DFT results

Formula; Symmetry; System; Functional; Remark; Result; expt.
Li3AgCl3Br; I4mm; -2% uniaxial strain along [110]; PBE; -; "frequency of the lowest Γ-point optical mode (negative values denote imaginary frequencies) 42.95 cm-1; average high-frequency dielectric constant 3.343"; -
rock-salt MgS; Fm-3m; -; r²SCAN; -; CBM effective mass 0.35 m₀; -
Fe4RhCo3; P4/mmm; -; PBEsol; -; "elastic constant C13 191.0 GPa; elastic constant C33 281.9 GPa; elastic constant C44 139.4 GPa; largest on-site spin moment 2.824 Bohr magnetons"; -
WTa; P21/m; -; r²SCAN; -; "DOS near E_F (about ±0.2 eV) 0.743 states/eV per atom; mean carrier speed at the Fermi energy 5.629 10⁵ m/s"; -
MnPS3; C2/m; -1% biaxial strain in the (001) plane; r²SCAN; -; net magnetization 0.00 μB/atom; -
WTiSi2; Pmc21; -; SevenNet-0 (machine-learned potential); -; bulk modulus 197 GPa; -
HgMnS2; Cm; -; AM05; -; net magnetization 0.00 μB/atom; -
Ga2ScAlO6; P1; +1% biaxial strain in the (100) plane; PBEsol; -; V/N 10.9 Å³/atom; -
ZrRuN2; R-3m; +3% uniaxial strain along [11-20], other dimensions held; PBEsol; -; "average nearest-neighbor distance 2.175 Å; min. Ru–1NN distance 2.152 Å; longest Ru–neighbour distance in the first coordination sphere 2.184 Å"; -
hcp Li; -; +2% uniaxial strain along [11-20]; PET-MAD-S 1.6 (machine-learned potential); -; "total energy per atom referenced to zero strain 0.481 meV/atom; axial stress under uniaxial loading (tensile positive) 0.353 GPa"; -
ordered LiCd0.5Zn0.5P; R3m; -1% biaxial strain in the (0001) plane; PET-OMAD-S (machine-learned potential); -; "total energy per atom referenced to zero strain 1.540 meV/atom; mean in-plane stress σ_∥ (positive = tensile) -1.500 GPa"; -
cadmoselite (CdSe); -; +1.5% uniaxial strain along [0001]; PBE+D3; -; V/N 28.8 Å³/atom; unstrained CdSe (P63mc): volume = 28.05 Å³/atom (diffraction)
PbSrPt2O6; P-6m2; -; PBEsol; -; CBM effective mass 0.73 m₀; -
GeS; -; sheet, on the lattice of SnS; revPBE; -; conduction band minimum below the vacuum level 3.47 eV; -
BaCaFe2O6; P4/mmm; spins ferromagnetic; SCAN; -; largest on-site spin moment 3.296 Bohr magnetons; -
ZnIn2Se4; Fd-3m; -; r²SCAN; -; "crystal density 5.814 g cm⁻³; average nearest-neighbor distance 2.571 Å; length of lattice vector a 11.18 Å; shortest In–X distance (X any atom) 2.748 Å"; ZnIn2Se4 (defect chalcopyrite, I-4): density = 5.44 g/cm³
TiPI; P3m1; -; PBE+D3(BJ); -; "crystal density 4.982 g cm⁻³; average nearest-neighbor distance 2.557 Å; length of lattice vector a 3.641 Å; lattice parameter c 5.974 Å; average Ti-site bond length (3 nearest neighbors) 2.407 Å"; -
LaYGa2O6; P4/mmm; at 3 GPa; PBEsol; -; V/N 11.1 Å³/atom; -
LiTaO3; R-3c; +4.5% biaxial strain in the (0001) plane, other dimensions held; HSE06@PBE; -; calculated energy band gap 4.85 eV; unstrained LiTaO3 (R3c): band gap = 4.7 eV
Cd2TiO4; Pbam; -; PBEsol; -; hole effective mass (harmonic mean over directions) 1.145 m₀; -
ordered W0.25Mo0.75S2; Pmm2; +3% biaxial strain in the (010) plane, other dimensions held; r2SCAN+rVV10; -; calculated energy band gap 0.50 eV; -
Ag2AlInTe4; I-4; -; PET-MAD-S 1.6 (machine-learned potential); -; bulk modulus 43 GPa; -
ScGe2SbS5; P3m1; -; LDA; doubtful; CBM effective mass 0.73 m₀; -
LaCuOS; P4/nmm; -2% biaxial strain in the (001) plane; HSE06; -; calculated minimum vertical band gap 2.918 eV; unstrained LaCuOS (P4/nmm): band gap = 3.1 eV (298 K)
rosiaite (PbSb2O6); -; at 3 GPa; PBEsol; -; calculated minimum vertical band gap 2.311 eV; -
KMgScN2; P-4m2; +2.4% uniaxial strain along [001], other dimensions held; PBE+rVV10L; -; "total energy per atom referenced to zero strain 2.080 meV/atom; axial stress under uniaxial loading (tensile positive) 1.531 GPa"; -
TiSi2-type RuAl2; -; -; r2SCAN+D3(BJ)-ATM+SOC; doubtful: it includes the strain energy of another functional's geometry; ΔH_f -0.77 eV per atom; -
MnFe7B4; Cmm2; -; r²SCAN; -; "DOS near E_F (about ±0.4 eV) 0.551 states/eV per atom; spin polarization near the Fermi level -20.77 %; largest on-site spin moment 2.403 Bohr magnetons"; -
Sb2Se2Te; -; sheet, +1.5% uniaxial strain in its plane, at right angles to a shortest lattice vector; PBE; doubtful; hole effective mass (harmonic mean over directions) 0.752 m₀; -
Li2La2V3O10; I4/mmm; -; r²SCAN; -; net magnetization 0.18 μB/atom; -
Ta2NbGe6; C222; -; LDA; -; ΔH_f -0.36 eV per atom; -
NaAuC2N2; R-3; +0.5% biaxial strain in the (0001) plane; r²SCAN; -; CBM effective mass 0.27 m₀; -